Simulation summary

crystal  symmetry  system  theory  remark  result  experiment
CuAu-type IrNb  -  (110) in-plane biaxial strain of -1.6%  PBEsol  -  calculated VBM–CBM gap 0.0 eV  unstrained IrNb (phase not stated): band gap 0 eV (a metal, no gap)
CaF4Sn  P4/mmm  -  PET-MAD-S 1.6+D3(BJ) (machine-learned potential)  -  formation energy from the elements -3.3 eV/atom  -
B4Nb  Immm  -  PET-OMat-S (machine-learned potential)  -  mean atomic volume 9 Å^3/atom  -
O4PdSr2  Cmmm  -  WC  -  average electron effective mass 2.16 mₑ  -
OS3Si2  C2  (010) in-plane biaxial strain of +1%  HSE12s  without LO-TO splitting  highest phonon wavenumber at q = 0 (without LO–TO splitting) 1000 1/cm  -
C4CrNb3  Pm-3m  -  HSE06  without LO-TO splitting  highest phonon wavenumber at q = 0 (without LO–TO splitting) 631 1/cm  -
Hf4RhZn  P4/mmm  +3% biaxial strain in the (001) plane  optB86b-vdW  -  density of electronic states g(E) within roughly 0.2 eV on either side of the Fermi level 0.633 states/eV per atom; strain energy 18.40 meV per atom; avg. in-plane stress (+ = tension) 5.344 GPa  -
GeIn2SnSr3  Imm2  -  HSE06  -  mean atomic volume 33 Å^3/atom  -
Sb2S2Se  R-3m  at 1.5 GPa  HSE06+D3(BJ)  -  calculated VBM–CBM gap 0.5 eV  Sb2S2Se (alloy, Pnma): band gap 1.42 eV (film, optical transmission)
ordered In0.2Ga0.4Al0.4As  Cm  -  r2SCAN  -  formation energy from the elements -0.5 eV/atom  -
post-perovskite calcium tin oxide  -  under uniaxial strain of +2% in the [100] direction, other dimensions fixed  HSE06  -  calculated VBM–CBM gap 4.1 eV  unstrained CaSnO3 (Pnma): optical gap 4.44 eV (at an unstated temperature)
ordered Zn0.2Cd0.8S0.8Te0.2  I-4  -  HSE06  -  average electron effective mass 0.15 mₑ  -